compound, symmetry, case, theory, remark, result, lab value
anatase (TiO2), -, "vanadium incorporated on the Ti sublattice, +0.75% equibiaxial strain parallel to (001), V doping level 10%", AM05, -, theoretical largest eigenvalue gap in the neighborhood of the Fermi level 1.696 eV; theoretical electronic gap between occupied and empty levels 0.000 eV, "undoped TiO2 (anatase, I41/amd): band gap 3.2 eV"
La4MgOS6, "P6_3mc, No. 186", "neutral vacancy on the S sublattice (V_S) (3-fold site), 24-atom supercell", HSE06, -, theoretical largest eigenvalue gap in the neighborhood of the Fermi level 2.199 eV; theoretical electronic gap between occupied and empty levels 0.843 eV, -
SiGe, "Cm, No. 8", "neutral Si antisite on the Ge site (Si_Ge) (site 1 of 5), 30-atom supercell", HSE06@PBE, -, theoretical largest eigenvalue gap in the neighborhood of the Fermi level 1.222 eV; theoretical electronic gap between occupied and empty levels 1.222 eV, "Si0.5Ge0.5 (alloy, amorphous): optical gap 1.45 eV (film, hydrogenated a-Si,Ge:H, about 50 at.% Ge, glow discharge, Tauc plot)"
W4Se5S3, "Cm, No. 8", -, HSE06, -, theoretical largest eigenvalue gap in the neighborhood of the Fermi level 1.420 eV; theoretical electronic gap between occupied and empty levels 1.420 eV, -
HfZr3O8, "Amm2, No. 38", "N incorporated on the O sublattice (N_O) (site 1 of 6), dopant: N, 6.25%", PBE0@PBE, -, theoretical largest eigenvalue gap in the neighborhood of the Fermi level 3.204 eV; theoretical electronic gap between occupied and empty levels 2.318 eV; net spin magnetic moment per cell 1 Bohr magnetons; largest single-site spin moment (m_max) 0.227 Bohr magnetons, -
PtSSe, "P3m1, No. 156", -, HSE06, -, theoretical largest eigenvalue gap in the neighborhood of the Fermi level 0.485 eV; theoretical electronic gap between occupied and empty levels 0.485 eV, -
Li4GeSiS6, Cm, -, PBE0@PBE, -, theoretical largest eigenvalue gap in the neighborhood of the Fermi level 4.129 eV; theoretical electronic gap between occupied and empty levels 4.129 eV, -
Cd5ZnS3Se3, "P3m1, No. 156", "Sb incorporated on the S sublattice (Sb_S) (next to 4 Cd), 1 of 9 replaced", PBE+D3(BJ), -, theoretical largest eigenvalue gap in the neighborhood of the Fermi level 0.447 eV; theoretical electronic gap between occupied and empty levels 0.000 eV, -
SnSi4Ge5, "Cm, No. 8", -, PBEsol, -, theoretical largest eigenvalue gap in the neighborhood of the Fermi level 0.370 eV; theoretical electronic gap between occupied and empty levels 0.370 eV, -
BiSbSe2Te, -, sheet, PBEsol, -, theoretical largest eigenvalue gap in the neighborhood of the Fermi level 0.843 eV; theoretical electronic gap between occupied and empty levels 0.843 eV, -
GaAlB2N4, P3m1, -, LDA, -, theoretical largest eigenvalue gap in the neighborhood of the Fermi level 3.493 eV; theoretical electronic gap between occupied and empty levels 3.493 eV, -
ScBiAl2O6, R3, "Sn substituting for Bi, 1 in 4", PBEsol0, doubtful, theoretical largest eigenvalue gap in the neighborhood of the Fermi level 2.045 eV, -
Si2CO6, "C2, No. 5", "Al incorporated on the C sublattice (Al_C), 1 of 4 replaced", LDA, -, theoretical largest eigenvalue gap in the neighborhood of the Fermi level 5.972 eV; theoretical electronic gap between occupied and empty levels 0.000 eV, -
Ga3AlN4, P-43m, "Pb substituting for Al, 1 in 4", HSE06, -, theoretical largest eigenvalue gap in the neighborhood of the Fermi level 1.712 eV; theoretical electronic gap between occupied and empty levels 0.377 eV; net spin magnetic moment per cell 0.968 Bohr magnetons; largest single-site spin moment (m_max) 0.150 Bohr magnetons, "Al0.25Ga0.75N (alloy, amorphous): optical gap 4.1 eV (film, from transmission cutoff near 300 nm, UV-visible transmission)"
layered hexagonal ScN, -, -, PBEsol, -, theoretical largest eigenvalue gap in the neighborhood of the Fermi level 0.340 eV; theoretical electronic gap between occupied and empty levels 0.340 eV, ScN (Fm-3m): band gap 0.9 eV
Si2GeN4, "P2_1/m, No. 11", -, PBE0@PBE, -, theoretical largest eigenvalue gap in the neighborhood of the Fermi level 5.964 eV; theoretical electronic gap between occupied and empty levels 5.964 eV, -
LiSr2CoN2, "P4_2/mnm, No. 136", -, PBE, -, theoretical largest eigenvalue gap in the neighborhood of the Fermi level 0.299 eV; theoretical electronic gap between occupied and empty levels 0.299 eV, -
Mg2HgS2Se, P3m1, "neutral Mg vacancy (next to 3 S and 1 Se), 24-atom cell", B3LYP, "doubtful: the moment doesn't fit the electron count, so bands are partly filled on this k-mesh", theoretical largest eigenvalue gap in the neighborhood of the Fermi level 1.627 eV; theoretical electronic gap between occupied and empty levels 0.000 eV; net spin magnetic moment per cell 1 Bohr magnetons; largest single-site spin moment (m_max) 0.178 Bohr magnetons, -
Ga4TeSe3, "P3m1, No. 156", -, PBE0@PBE, -, theoretical largest eigenvalue gap in the neighborhood of the Fermi level 1.915 eV; theoretical electronic gap between occupied and empty levels 1.915 eV, -
PbI2, -, "Tl substituting for Pb in a sheet, 1 in 12", PBEsol, -, theoretical largest eigenvalue gap in the neighborhood of the Fermi level 1.882 eV; theoretical electronic gap between occupied and empty levels 0.124 eV, -
GeSi5N8, "Pm, No. 6", -, PBE, -, theoretical largest eigenvalue gap in the neighborhood of the Fermi level 4.166 eV; theoretical electronic gap between occupied and empty levels 4.166 eV, -
In3AlO6, R3, "neutral O vacancy (site 1 of 2), 40-atom cell", PBE, -, theoretical largest eigenvalue gap in the neighborhood of the Fermi level 1.413 eV; theoretical electronic gap between occupied and empty levels 1.413 eV, -
GaN, -, "P incorporated on the N sublattice (P_N), 1 of 18 replaced", PBE, -, theoretical largest eigenvalue gap in the neighborhood of the Fermi level 1.611 eV; theoretical electronic gap between occupied and empty levels 1.611 eV, "undoped GaN (2H, P63mc): band gap 3.4 eV"
ScBi2FeO6, "R3, No. 146", "neutral Fe antisite on the Bi site (Fe_Bi) (site 2 of 2), 30-atom supercell", PBEsol, not the ground state, theoretical largest eigenvalue gap in the neighborhood of the Fermi level 0.433 eV; theoretical electronic gap between occupied and empty levels 0.433 eV, -